Simulation summary

| formula | symmetry | case | measured | theory | remark | ionization potential [eV] |
|---|---|---|---|---|---|---|
| HfZr3S12 | - | 2D form | - | vdW-DF2 | - | 6.26 |
| LiLaTiO4 | P4/nmm | (100) surface, 5.6 Å film | - | HSE06+D3(BJ)-ATM | - | 5.41 |
| monoclinic Ga2S3 | Cc | (010) face, thickness t = 13.1 Å | - | HSE06@PBE | - | 6.86 |
| cubic PdSe2 | - | (010) face, thickness t = 6.3 Å | - | r²SCAN | - | 5.32 |
| InAlSb2 | R3m | (11-20) face, thickness t = 4.5 Å | - | PBE0@PBE | - | 5.65 |
| In5P2As3 | R3m | (11-20) face, thickness t = 6.4 Å | - | GGA-PBEsol | - | 5.03 |
| Al3BN4 | - | 2D form | - | GGA-PBE | - | 5.35 |
| GaTe | - | sheet | - | r²SCAN+D3(BJ) | - | 5.20 |
| monoclinic Ga2O3 | - | (100) face, thickness t = 11.9 Å | - | HSE06@PBE | - | 8.39 |
| TaSiC2 | R3m | (11-20) surface, 6.4 Å film | - | GGA-PBE | - | 4.00 |
| Mg2SnSiN4 | I-4 | (100) face, thickness t = 4.7 Å | - | PBE+D3 | - | 4.26 |
| Ga3In2Sb5 | R3m | (11-20) face, thickness t = 4.4 Å | - | GGA-PBEsol | - | 4.84 |
| K4ZnP2 | R-3m | (11-20) face, thickness t = 5.7 Å | - | HSE06@PBE | - | 2.55 |
| Pt2SSe3 | Pm | sheet, 2 layers | - | LDA | doubtful | 5.09 |
| rock-salt ZnO | Fm-3m | (001) face, thickness t = 6.4 Å | ZnO (P63mc): ionisation energy 7.7 eV (hole-blocking layer, quoted as HOMO level) | PBEsol+D3(BJ) | - | 4.82 |
| wurtzite BN | - | (11-20) face, thickness t = 3.8 Å | - | GGA-PBE | - | 6.20 |
| In2O3 | Pbcn | (010) face, thickness t = 11.1 Å | In2O3 (Ia-3): ionisation energy 8.15 eV | GGA-PBEsol | - | 6.46 |
| MgZn5O6 | C2 | (100) face, thickness t = 4.8 Å | - | PBE+D3(BJ) | - | 5.99 |
| Al2TeSe | - | 2D form | - | HSE | doubtful | 5.80 |
| SiSn | P-6m2 | (0001) face, H-capped slab of thickness 13.9 Å | - | SCAN | - | 4.54 |
| baddeleyite TiO2 | - | (001) face, thickness t = 9.9 Å | TiO2 (P42/mnm): ionisation energy 7.57 eV (single crystal, (001) face, UPS work function plus XPS valence-band edge) | r²SCAN | - | 8.04 |
| ilmenite NaSbO3 | - | (11-20) face, thickness t = 5.3 Å | - | r²SCAN | - | 7.05 |
| Sc2Ge2Se5 | P-3m1 | 2D form, 2 ML | - | LDA | - | 5.99 |
| wurtzite HgTe | P63mc | (10-10) face, thickness t = 4.0 Å | HgTe (F-43m): ionisation energy 5.5 eV (photoelectric threshold) | HSE | - | 5.41 |
| CaC2-type BaO2 | - | (001) face, thickness t = 16.9 Å | - | GGA-PBEsol | - | 4.40 |
| SnSi2 | Imm2 | (010) face, H-capped slab of thickness 6.2 Å | - | GGA-PBEsol | - | 4.81 |
| ZnSiN2 | R3m | (11-20) face, thickness t = 6.2 Å | - | HSE06@PBE | - | 6.63 |
| Na2PS3 | C2/m | (110) face, thickness t = 11.1 Å | - | GGA-PBE | - | 4.98 |
| ZrSiO4 | I-4m2 | (100) face, thickness t = 3.7 Å | - | HSE06@PBE | - | 8.59 |
| CrSiTe3 | - | 2D form | - | LDA+U | - | 5.29 |
| Al3NPAs | Imm2 | (010) face, thickness t = 3.7 Å | - | GGA-PBEsol | - | 5.00 |
| Ga4TeSe3 | P2/m | 2D form, 2 ML | - | PBE+D3(BJ) | - | 5.42 |